When rhombohedral GaAlPSb (space group #160) is calculated with LDA, the calculated VBM–CBM gap is 0.3 eV.
When the (010) face of monoclinic cobalt diphosphide (CoP2) (space group #14) (11.1 Å thick film) is calculated with r2SCAN0 (remark: doubtful: the step to a band edge, which was taken from another method's bands, may not hold here), the calculated VBM–CBM gap is 1.2 eV. Experiment gives bulk CoP2 (P21/c) a band gap of 0.34 eV (powder, temperature dependence of resistivity).
We ran r2SCAN+D3(BJ)-ATM on the (010) face of orthorhombic ditantalum pentoxide (Ta2O5) (space group #65) (13.0 Å thick film) and found that its calculated VBM–CBM gap is 1.4 eV. When bulk Ta2O5 (phase not stated) is measured, the band gap is 3.9 eV.
When a sheet of 1T-HfSe2 (space group P-3m1) (4 layers) is calculated with PBE0@PBE, the calculated VBM–CBM gap is 1.8 eV. In the lab, bulk HfSe2 (P-3m1) shows a band gap of 1.1 eV.
We ran HSE on tetragonal ScGe2NbO8 (space group #82) and found that its calculated VBM–CBM gap is 4.5 eV.
We ran GGA-PBEsol on elemental silicon (Si) and found that its calculated VBM–CBM gap is 0.5 eV. When Si (Fd-3m) is measured, the band gap is 1.12 eV (adamantine, 300 K).
When a (0001) film of MgSnO3 (about 10 Å thick, with Zn for the outermost Mg) is calculated with HSEsol, the calculated VBM–CBM gap is 4.1 eV.
When the (010) face of orthorhombic caesium lead bromide (space group #62) (4.5 Å thick film) is calculated with GGA-PBEsol, the calculated VBM–CBM gap is 3.8 eV.
When the (110) face of full-Heusler NbFe2Al (space group #225) (10.5 Å thick film) is calculated with r²SCAN (remark: doubtful), the calculated VBM–CBM gap is 0.0 eV.
We ran r²SCAN on tetragonal LiPt6Cd (space group #123) and found that its calculated VBM–CBM gap is 0.0 eV.
When a 2D form of TaVMoO8 is calculated with PW91, the calculated VBM–CBM gap is 1.5 eV.
When CdZnTe2 (space group R3m) is calculated with RPBE, the calculated VBM–CBM gap is 1.0 eV.